First-principles data

Formula	Symmetry	System	Method	Remark	Result	measured
ZnMn4S2Te3	R3m	-	HSE12	-	maximum local spin moment 4.683 μB	-
Ba₂PtSe	P4/mmm	-	PET-MAD-S 1.6+D3(BJ) (machine-learned potential)	-	bulk modulus K 42 GPa	-
ordered Mg₀.₅Zn₀.₅Se₀.₅S₀.₅	P1	-	PET-MAD-S 1.6 (machine-learned potential)	-	ΔE_f -1.17 eV per atom	-
SeO₂	P2₁2₁2₁	-	hybrid DFT (HSE06)	-	calculated smallest valence-to-conduction band gap at the same k-point 4.634 eV	-
Ag₃AsO₄	P4̄3n	biaxial ε_∥ = +1%, (001) plane	DFT (PBEsol)	-	calculated VBM–CBM gap 0.00 eV	unstrained Ag3AsO4 (P-43n): band gap 1.55 eV (powder, diffuse reflectance)
AuCu5	P-62m	on the lattice of AuZn5	hybrid DFT (HSE06)	without LO-TO splitting	highest optical phonon frequency at Γ 151 cm⁻¹	-
Na₅CuO₄	C2/m	-	hybrid DFT (HSE06)	-	calculated VBM–CBM gap 2.43 eV	-
EuCa₂Zn₂	Cmmm	-	hybrid DFT (HSE06)	without LO-TO splitting	highest optical phonon frequency at Γ 171 cm⁻¹	-
TaNb₂Rh₃	P4/mmm	-	hybrid DFT (HSE06)	-	DOS within ~0.2 eV of E_F 0.650 states/eV per atom	-
Nb₂V₃Fe	R3̄m	biaxial ε_∥ = -3%, (0001) plane	hybrid DFT (HSE06)	-	lowest ω_opt(Γ) (< 0 if imaginary) 152.4 cm⁻¹	-
BaCaCdSe₃	Cmcm	keeping the BaCaCdS₃ lattice	hybrid DFT (HSE06)	-	calculated VBM–CBM gap 2.70 eV	-
La₂O	P6₃mc	-	hybrid DFT (HSE06)	without LO-TO splitting	highest optical phonon frequency at Γ 226 cm⁻¹	-